Calculated properties

* Ta2Mn3Al [P4/mmm], -3.6% biaxial strain in the (110) plane: DFT (PBEsol) theoretical band gap 0.0 eV
* COTe [R3m]: r2SCAN+D3(BJ) theoretical band gap 3.1 eV
* Pb2MgSeTe2 [I4/mmm, tetragonal]: r2SCAN meta-GGA theoretical band gap 1.0 eV
* InGeP [Cm, monoclinic]: HSE06 hybrid DFT theoretical band gap 0.0 eV
* Li2YScS4 [P2/m, monoclinic], same cell size and shape as Li2YScSe4: PBE0 theoretical band gap 3.7 eV
* 2H delafossite AgAlO2, under +3.6% shear between [11-20] and [1-100]: GLLB-SC theoretical band gap 2.6 eV; vs experiment: unstrained AgAlO2 (Pna21): band gap = 2.8 eV (powder)
* PdTa2Se6 [C2/m], on the lattice of PdV2Se6: r2SCAN+D3(BJ) theoretical band gap 0.0 eV; vs experiment: unstrained PdTa2Se6 (C2/m): band gap = 0 eV (a metal, no gap)
* MoS3 [Pnma], +2.4% biaxial strain in the (001) plane, other dimensions held: B3LYP theoretical band gap 2.0 eV
* Pb3SrTa2Se9 [P-3m1]: HSE06 hybrid DFT theoretical band gap 0.8 eV
* TaNb2MoCo8 [P3m1, trigonal]: rev-vdW-DF2 theoretical band gap 0.0 eV
* wurtzite ZnSe, -2.25% [1-100] uniaxial strain, lateral dimensions fixed: HSE06 hybrid DFT theoretical band gap 2.4 eV; vs experiment: unstrained ZnSe (wurtzite, P63mc): band gap = 2.8 eV (0 K, direct)
* La4Pd3Rh [P-1, triclinic], ε_biax = -2% in the (001) plane: HSE06 hybrid DFT theoretical band gap 0.0 eV
* LaNiO3 [Imma]: PBEsol+DMFT theoretical band gap 0.0 eV; vs experiment: LaNiO3 (phase not stated): band gap = 0 eV (metallic, no gap)
* InCuGeS3 [Ama2, orthorhombic], same cell size and shape as InCuSnS3: HSE06 hybrid DFT (remark: doubtful: the result may have an error that comes from the set-up or the analysis) theoretical band gap 1.5 eV
* Nb4MoSi3C8 [P3m1, trigonal], ε_biax = +1.6% in the (0001) plane: DFT (PBEsol) theoretical band gap 0.0 eV
* VNi3 [R-3m, rhombohedral]: DFT (PBEsol) theoretical band gap 0.0 eV